DFT results

Task: estimate the CHGNet 0.3.0 (machine-learned potential) result for GaSn₃ (Fm3̄m) (at 3 GPa).
Answer: V/N 24.1 Å3/atom

Task: estimate the PBEsol result for NbCrC (P3m1).
Answer: unit-cell parameter a 2.987 Å, c 4.533 Å, density ρ 7.441 g cm⁻³ and average nearest-neighbor distance ⟨d_NN⟩ 2.032 Å

Task: estimate the PBE+U result for EuCuIn4 (Cmcm).
Answer: unit-cell parameter a 4.571 Å, cell length b 17.26 Å and c 7.510 Å
Experiment gives it a = 4.493, b = 16.935, c = 7.373 Å (diffraction, on the paper's own axes).

Q: What does PBE give for Fe₂PtPd (P4/mmm) (spins ferromagnetic)?
A: The net spin moment is 1.66 μB per atom.

Q: What does HSEsol give for SnPtS₂Se₂ (Pm)?
A: The calculated band gap is 0.81 eV.

Task: estimate the SevenNet-l3i5+D3(BJ) (machine-learned potential) result for rutile SnO2 (P42/mnm) (-2% uniaxial strain along [001]).
Answer: strain-induced change in total energy 4.412 meV per atom and axial stress under uniaxial loading (tensile positive) -5.756 GPa

Q: What does PBEsol give for Li₃Br₂I (I4/mmm)?
A: The V/N is 22.0 Å3/atom.

Task: estimate the rev-vdW-DF2 result for SnGe₃Se₃Te (Pm).
Answer: V/N 25.6 Å3/atom

Q: What does HSE06@PBE give for ZnCdAl₄O₈ (F4̄3m)?
A: The calculated lowest direct band-gap energy E_dir is 4.949 eV.

Task: estimate the LDA result for RuCoNi₃Al₅ (Amm2) (+1.5% uniaxial strain along [010]).
Answer: net spin moment 0.02 μB per atom

Task: estimate the PBE+U result for Eu₃Pd₈CuAs₆ (C2/m).
Answer: net spin moment 0.39 μB per atom

Task: estimate the MACE-MPA-0 (machine-learned potential) result for Ga₃PO₇ (R3m) (remark: without LO-TO splitting).
Answer: highest phonon wavenumber at q = 0 (without LO–TO splitting) 1067 cm⁻¹

Q: What does PET-OMat-S (machine-learned potential) give for Hg₄As (R3̄m) (remark: doubtful: it relaxed to a cell whose proportions differ from the given one's by over 8%)?
A: The lowest optical phonon frequency at Γ (imaginary shown as negative) is -37.33 cm⁻¹.

Q: What does rVV10 give for TiWC (P3m1)?
A: The E_form is -0.44 eV/atom.

Task: estimate the PBE result for CoCuSn2 (P-6m2) (-3% uniaxial strain along [11-20]).
Answer: V/N 18.1 Å3/atom

Q: What does SevenNet-l3i5 (machine-learned potential) give for MoFe₂Al (I4/mmm) (-3% biaxial strain in the (001) plane) (remark: doubtful)?
A: The strain-induced change in total energy is 8.378 meV per atom and the mean in-plane stress (negative in compression) is -2.784 GPa.

Q: What does vdW-DF-cx give for Mg4SSe3 (Pm) (-1.2% uniaxial strain along [001])?
A: The strain-induced change in total energy is 0.491 meV per atom and the axial stress under uniaxial loading (tensile positive) is -0.495 GPa.

Task: estimate the SevenNet-0 (machine-learned potential) result for Pt5TlSi (P4/mmm) (+2.25% biaxial strain in the (001) plane).
Answer: strain-induced change in total energy 8.198 meV per atom and mean in-plane stress (negative in compression) 3.374 GPa

Task: estimate the GW (G₀W₀@PBE) result for CaCdZn₂O₄ (Amm2) (+3% biaxial strain in the (010) plane).
Answer: calculated band gap 1.51 eV

Task: estimate the r2SCAN+rVV10 result for Pb₄S₃Te (R3̄m) (remark: doubtful: it includes the strain energy of another functional's geometry).
Answer: E_form -0.67 eV/atom

Task: estimate the PBE result for GeSiO₄ (Cmmm) (remark: without LO-TO splitting).
Answer: highest phonon wavenumber at q = 0 (without LO–TO splitting) 846 cm⁻¹

Task: estimate the HSE06 result for SrPbCrNbO6 (F-43m) (-2.25% biaxial strain in the (001) plane).
Answer: calculated band gap 2.98 eV

Q: What does rigid-ion Morse (force field) give for GeSi₂O₆ (C2)?
A: The V/N is 13.7 Å3/atom.

Q: What does PBE give for InCu₇O₄ (C2/m) (+0.75% biaxial strain in the (001) plane)?
A: The calculated band gap is 0.37 eV.